ordered PbS0.5Se0.5 (No. 123), (110) face, 11.9 Å film
functional: DFT (LDA)
ionization potential (IP): 4.57 eV

Sr2RuNbO6 (No. 87), neutral vacant Sr site, 30-atom cell, from the pure elements
functional: MS2
remark: doubtful: it includes the strain energy of another functional's geometry
formation enthalpy: 5.12 eV

ZnCd2Te3 (No. 8)
functional: HSE06@PBE
calculated VBM–CBM gap: 1.62 eV

Nb2VCN2 (I4/mmm)
functional: DFT (r2SCAN)
volume: 10.6 Å^3/atom

PdNiSi2 (No. 25), (110) face, 9.1 Å film
functional: DFT (r2SCAN)
calculated VBM–CBM gap: 0.00 eV

AlCl3, Ge-on-Al substitution in a sheet, 25% Ge
functional: DFT-PBE
M_tot per cell: 1 μ_B
largest local spin magnetic moment μ_spin: 0.238 μ_B

VNbN2 (No. 36)
functional: PET-OMat-S (machine-learned potential)
volume: 9.9 Å^3/atom

RuBr3 (No. 193), neutral vacant Ru site, under +1.2% of biaxial strain in the (0001) plane, 24-atom cell
functional: rev-vdW-DF2
average outward relaxation of the first-neighbor shell around the defect: -0.073 Å
maximum change in position of a host atom: 0.272 Å

2H-CuAlO2, (11-20) face, 5.8 Å film
functional: optB88-vdW
ionization potential (IP): 5.23 eV

hexagonal GeO2, neutral interstitial F, 27-atom cell, Ge-rich
functional: DFT-PBEsol
formation enthalpy: 0.40 eV

Ge10SiCP12, sheet
functional: PW91
E_vac − E_CBM: 4.46 eV

AgCrSe2 (No. 160)
functional: PET-OMat-S (machine-learned potential)
volume: 21.6 Å^3/atom
experimental value: volume 20.66 Å³/atom (4 K, diffraction)